DFT results

formula	space group	system	theory	remark	result	experiment
Sm5TaMoO12	C2	-	DFT (r2SCAN)	without LO-TO splitting	highest zone-center phonon frequency 774 cm-1	-
AlN (aluminum nitride)	-	-	DFT (r2SCAN)	-	formation energy -1.63 eV/atom	formation enthalpy = -318.4 kJ/mol (wurtzite, 300 K)
LuCuO2	R-3m	-	r2SCAN+U	-	volume 14.5 Å³/atom	-
LiMg11HgAu5Al6O24	P-1	-	hybrid DFT (HSE06)	-	calculated band gap with spin-orbit coupling 1.97 eV	-
theta-Al2O3	C2/m	temperature: 300, grain: 20	Boltzmann equation in the hybrid HSE06	-	mean lattice thermal conductivity at 300 K by the Boltzmann equation in HSE06 36.63 W/(m K); lattice thermal conductivity in its worst direction at 300 K by the Boltzmann equation in HSE06 27.32 W/(m K); ratio of the best direction's lattice thermal conductivity to the worst's at 300 K by the Boltzmann equation in HSE06 1.75; mean width of the phonons, as a share of their frequency, at 300 K by the Boltzmann equation in HSE06 0.74 %; share of the lattice thermal conductivity that is tunnelling between modes at 300 K by the Boltzmann equation in HSE06 1.22 %; mean lattice thermal conductivity in HSE06 at 300 K in grains of 20 nm 12.7 W/(m K)	Al2O3 (alumina): thermal conductivity = 35 W/(m K)
Sr2RhCd	Fm-3m	-	DFT (r2SCAN)	-	calculated band gap 0.00 eV	-
In2P2O7	P21/c	-	r2SCAN+rVV10	-	net magnetic moment 0.00 μB/atom	-
Na2CuZrO4 (sodium copper zirconium oxide)	C2/m	-	r2SCAN+U	-	largest atomic moment 0.68 μB; magnetisation 0.00 T; lead of parallel spins over the best other order -1 meV per magnetic atom	-
Be6Al6C3Se5S4	P1	-	DFT (r2SCAN)	-	volume 16.0 Å³/atom	-
BiInTe (bismuth indium telluride)	Pnma	-	rev-vdW-DF2	-	volume 34.7 Å³/atom	-
KCaAg10 intermetallic	P6/mmm	-	DFT (r2SCAN)	-	volume 21.2 Å³/atom	-
CsAg3Hg2SnAs4Se12	P1	-	r2SCAN+rVV10	-	energy above competing phases 12 meV/atom	-
Te3Se4	R-3m	-	r2SCAN+rVV10	-	formation energy 0.12 eV/atom	-
CuHg3GaTe5 (copper mercury gallium telluride)	C2221	-	r2SCAN+rVV10	-	volume 31.4 Å³/atom	-
IrGe	P63/mmc	-	DFT (r2SCAN)	-	volume 16.2 Å³/atom	IrGe (Pnma): volume = 15.37 Å³/atom (diffraction)
W3Mo intermetallic	Pm-3n	(100) surface plane	DFT (r2SCAN)	-	surface energy 3.48 J/m2	-
GaTa3N6	Cmc21	-	r2SCANh	-	formation energy -1.01 eV/atom	-
HfTaC2	R-3m	-	DFT (PBEsol)	-	bulk modulus 298 GPa	-
KAg2SbS4	I-42m	-	DFT (r2SCAN)	-	calculated least direct gap 1.55 eV	-
CuBe2BS4	I-4	-	HSEsol	-	formation energy -0.83 eV/atom	-
zinc-blende GeSi	-	-	DFT (r2SCAN)	-	calculated Kane energy of the transition across the least direct gap 20.40 eV	-
Sr2CoO2I2	I4/mmm	-	r2SCAN+U+rVV10	-	largest atomic moment 2.49 μB; magnetisation 0.00 T; lead of parallel spins over the best other order -89 meV per magnetic atom	-
MgFeRhO4 (magnesium iron rhodium oxide)	Imma	(001) surface plane	r2SCAN+U	may be polar	surface energy 1.58 J/m2	-
FeCoBe8AlSi	R3m	gap: HSE06, wavelength: 365, period: 100, width: 30, height: 150	an index that was given by hand	with an index that was given by hand	wire-grid transmittance at 365 nm 58 %; film's refractive index n at 365 nm 4.03; film's extinction coefficient k at 365 nm 2.47	-